{"formula": "In3AlNSb3", "sg": "Pmm2", "xc": "PBE", "DOS within ~0.2 eV of E_F [states/eV per atom]": 0.207}
{"formula": "delafossite ScCuO2", "sg": "R-3m", "case": "under an applied pressure of 1.5 GPa", "xc": "r2SCAN", "atomic volume [Å^3/atom]": 12.7, "experiment": "ScCuO2 (R-3m) at ambient pressure: volume 12.75 Å³/atom (diffraction)"}
{"formula": "CsAgMgSe2", "sg": "P-4m2", "xc": "PBEsol", "remark": "doubtful", "directionally averaged hole effective mass (harmonic mean) [m_e]": 1.530}
{"formula": "Sr2TiVTe6", "sg": "P-3m1", "xc": "MACE-MPA-0 (machine-learned potential)", "remark": "without LO-TO splitting", "ω_max(Γ) [cm-1]": 210}
{"formula": "TiVO4", "sg": "I-4m2", "case": "ε_biax = +1.2% in the (001) plane", "xc": "PW91", "DOS within ~0.2 eV of E_F [states/eV per atom]": 0.533, "spin polarisation near the Fermi level [%]": 97.47, "largest single-site spin moment (m_max) [μ_B]": 0.989}
{"formula": "ordered Mg0.5Zn0.5O", "sg": "R3m", "case": "ε_biax = -3% in the (0001) plane", "xc": "HSE06@PBE", "theoretical band-gap energy [eV]": 3.40, "experiment": "Mg0.5Zn0.5O (alloy): band gap 4.5 eV (film, metastable solid solution)"}
{"formula": "TaSnSe4", "case": "sheet", "xc": "PBEsol", "cell parameter a [Å]": 3.589, "b lattice parameter [Å]": 12.94, "average nearest-neighbor distance ⟨d_NN⟩ [Å]": 2.623, "vertical distance between the top and bottom atoms [Å]": 3.449, "shortest bond length from Ta to its first coordination sphere [Å]": 2.572, "longest Ta bond length in the first coordination shell [Å]": 2.624}
{"formula": "ordered GeS0.2Se1.8", "sg": "P3m1", "xc": "PBE+D3(BJ)", "DOS within ~0.4 eV of E_F [states/eV per atom]": 0.287}